The (11-20) surface of TiSiC2 (R3m) (6.3 Å film) was studied in DFT (LDA), where its electron affinity equals 3.53 eV. Within DFT-PBEsol, a neutral vacancy on the Si sublattice (4-fold site) in Si8C5Ge3 (No. 81) (32-atom host supercell) is found to have a largest shift of a host atom of 0.538 Å. Within r2SCAN+rVV10, the (100) surface of ZrO2 (P42/nmc) (3.6 Å film) (remark: doubtful: it includes the strain energy of another functional's geometry) is found to have a surface energy of 1.24 J/m². As measured, ZrO2 (tetragonal, P42/nmc) has a mean surface energy of 0.9 J/m² (powder, nanostructure, surface enthalpy, nanocrystalline, area from XRD crystallite size, oxide melt solution calorimetry). Within DFT-PBE, the (0 1 0) surface of Ta2NbCN2 (No. 38) (thickness t = 13.8 Å) is found to have a surface energy of 3.13 J/m². Within PBE+D3(BJ), a neutral vacancy on the Si sublattice in α-cristobalite silicon dioxide (No. 92) (24-atom host supercell) is found to have a net spin moment of the cell of 4 μB and a largest spin moment on one atom of 0.565 μB. sodium tetraselenophosphate (No. 114) was studied in DFT-PBEsol (remark: doubtful), where its static dielectric constant equals 10.5. CrPAs (C2/m) was studied in rVV10, where its density of states within about 0.4 eV of the Fermi level equals 0.366 states/eV per atom. Sn3SiO8 (Immm) was studied in MACE-MPA-0 (machine-learned potential), where its volume equals 11.4 Å³ per atom. TlGaTe2 (I4/mcm) was studied in DFT-PBE, where its lattice constant a equals 8.625 Å, its lattice constant c equals 6.911 Å, its density equals 6.838 g/cm³, its mean distance to the nearest neighbour equals 2.876 Å and its mean distance from Ga to its 4 nearest neighbours equals 2.683 Å. Experimentally, it has a = 8.429, c = 6.865 Å (diffraction). NbW2 (No. 69) was studied in DFT-PBE, where its density of states within about 0.2 eV of the Fermi level equals 0.458 states/eV per atom and its mean Fermi velocity equals 7.758 10⁵ m/s. Within EAM (force field), Ti2CuAl (No. 47) (remark: doubtful: it relaxed to a cell whose proportions differ from the given one's by over 8%; without LO-TO splitting) is found to have a highest zone-center phonon frequency of 297 cm⁻¹. Within HSE06@PBE, a nanosheet of yttrium sesquiselenide is found to have an ionization potential of 7.25 eV. The (11-20) surface of InGaAlAs3 (P3m1) (8.1 Å film) was studied in DFT (LDA), where its electron affinity equals 4.27 eV. Within DFT-PBE, hafnon (hafnium orthosilicate) is found to have a volume of 11.1 Å³ per atom. In experiments on HfSiO4 (I41/amd), the volume is 10.73 Å³/atom (diffraction). monoclinic gallium sesquisulfide (No. 9) was studied in DFT-PBEsol, where its volume equals 21.6 Å³ per atom. When it is measured, the volume is 21.34 Å³/atom (294 K, diffraction). Within DFT-r2SCAN, ordered Sn0.6Ge0.4 (No. 8) is found to have a volume of 30.2 Å³ per atom. A C atom occupying a B lattice site in cubic perovskite ScRh3B (with 25% carbon) was studied in DFT-PBE, where its density of states within about 0.4 eV of the Fermi level equals 0.477 states/eV per atom. ordered Hf0.5Zr0.5GeO4 (No. 119) was studied in DFT (LDA), where its hole mass (harmonic mean over directions) equals 2.295 m_e. The (0 0 1) surface of silver(I) carbonate (No. 11) (thickness t = 14.8 Å) was studied in DFT-r2SCAN, where its calculated smallest direct gap equals 1.166 eV. The (1 0 1) surface of bct indium (thickness t = 11.1 Å) was studied in DFT-PBEsol (remark: doubtful: it includes the strain energy of another functional's geometry), where its surface energy equals 0.41 J/m². Experiment gives In (I4/mmm) a mean surface energy of 0.674 J/m² (high temperature, near melting point). The (0 1 0) surface of ordered Mg0.25Zn0.75O (No. 38) (thickness t = 7.9 Å) was studied in DFT-PBE, where its mean distance to the nearest neighbour equals 1.908 Å, its distance between the film's outermost nuclei equals 6.960 Å and its shortest distance between two atoms equals 1.859 Å. The (0001) surface of ordered W0.8Mo0.2 (No. 166) (thickness t = 13.7 Å) was studied in PW91, where its calculated band gap equals 0.00 eV. A neutral vacancy on the O sublattice in double perovskite Ba2LuNbO6 (30-atom host supercell) was studied in DFT-PBE, where its mean outward shift of the defect site's first shell of neighbours equals 0.026 Å and its largest shift of a host atom equals 0.124 Å. The (0 0 1) surface of rocksalt lead(II) selenide (No. 225) (thickness t = 9.2 Å) was studied in DFT-PBEsol, where its electron affinity equals 3.77 eV. Experimentally, PbSe (Fm-3m) has an electron affinity of 4.2 eV.